First-principles data

Compound; Symmetry; System; Theory; Remark; Result; lab value
AlScSe4Zn; R3m, rhombohedral; pressure: 4 GPa; DFT-PBEsol; -; "lattice parameter a 3.813 angstrom; c-axis length 36.57 angstrom; density ρ 4.904 g/cc; average nearest-neighbor distance 2.425 angstrom; d_avg (Se site to first-shell neighbours) 2.563 angstrom"; -
F4HgMg; Cmmm, orthorhombic; -; DFT (LDA); -; E_form -2.52 eV/atom; -
CaCd4Sb4Sr; P-3m1, trigonal; under biaxial strain of +0.5% in the (0001) plane; DFT-PBEsol; -; strain perpendicular to the (0001) plane -0.387 %; -
hexagonal close-packed Ir; -; under biaxial strain of -3% in the (11-20) plane; DFT-PBE; -; volume 14.1 Å³ per atom; unstrained Ir (Fm-3m): volume 14.15 Å³/atom (diffraction)
PdNi3; Pmmm; -; SevenNet-0 (machine-learned potential); -; min. optical phonon freq. at Γ (imag. as negative) 100.3 1/cm; -
FeB-type NiY; -; under biaxial strain of +2.25% in the (100) plane; DFT-PBEsol; -; volume 19.6 Å³ per atom; unstrained NiY (Pnma): volume 20.34 Å³/atom (diffraction)
AlCd3InO6; R3m, rhombohedral; -; SevenNet-l3i5 (machine-learned potential); without LO-TO splitting; top zone-centre optical mode 663 1/cm; -
B4MnTa; P6_3mc, hexagonal; moments aligned ferromagnetically; DFT-PBE; -; "mean density of states in a window of roughly ±0.4 eV centred on E_F 0.382 states/eV per atom; spin polarisation in the vicinity of the Fermi level 20.76 %; maximum site-projected spin moment 1.463 Bohr magnetons"; -